crystal, space group, system, expt., theory, V/N [Å³/atom]
Cs2PoBrCl5, I4mm, +3% biaxial strain in the (100) plane, -, r2SCAN+D3(BJ)-ATM, 34.9
ordered Mg0.5Cd0.5S0.5Se0.5, "Pmm2, #25", ε_biax = +1.6% in the (010) plane, -, DFT (PBEsol), 25.7
Ca4IrRhAg2N2, "I4/mmm, #139", -, -, DFT-LDA, 17.9
ordered Mg0.75Cd0.25O, "Cmmm, #65", at 10 GPa, -, DFT (r2SCAN), 9.8
TaNiSi, "F-43m, #216", ε_biax = +2% in the (001) plane, -, DFT (PBEsol), 15.0
Ru3ZnGe2, P4/mmm, -, -, hybrid DFT (HSE06), 13.4
ordered PbS0.4Se0.6, "I4/mmm, #139", ε_biax = +1.5% in the (001) plane, -, AM05, 28.2
WMoSn, "I4/mmm, #139", -, -, r2SCAN+rVV10, 18.5
VHfNbC3, P-3m1, -, -, DFT (PBEsol), 10.6
BaSr2S3, "P-3m1, #164", -, -, r2SCAN-L, 29.0
Co2C (dicobalt carbide), "Pnnm, #58", -, volume 9.38 Å³/atom (diffraction), r2SCAN+rVV10, 8.8
Ba2Ni2Pt, "P-3m1, #164", -, -, hybrid DFT (HSE06), 30.0
PdPtAl4, P4/mmm, -, -, DFT-LDA, 16.7
LiCaSb, "P4/nmm, #129", -, -, DFT (PBEsol), 24.3
ZrO2 (zirconia), "C2/m, #12", -, ZrO2 (P21/c): volume 11.74 Å³/atom (diffraction), rigid-ion Morse (force field), 15.1
RePt3, "I4/mmm, #139", -, -, optB86b-vdW, 15.1
In2O3 (indium oxide), "P6_3/mmc, #194", at 2 GPa, In2O3 (R-3c) at ambient pressure: volume 12.61 Å³/atom (diffraction), BLYP, 14.5
ordered NbGe0.75Sn0.25, "Pm, #6", -, -, r2SCAN+SOC, 19.4
Lu2CrAuC, "P4/mmm, #123", at 4 GPa, -, hybrid DFT (HSE06), 17.7
FePtPdCu, "F222, #22", -, -, hybrid DFT (HSE06), 13.8
RaSrBr4, "R-3m, #166", ε_biax = +2% in the (0001) plane, -, DFT (PBEsol), 36.4
NiCuTe, "F-43m, #216", ε_biax = -2% in the (001) plane, -, DFT-LDA, 15.8
Cu3Te2, "P-3m1, #164", -, -, rMS-RPBEl, 19.1
InGa3PBi3, "Amm2, #38", -, -, DFT (PBEsol), 30.0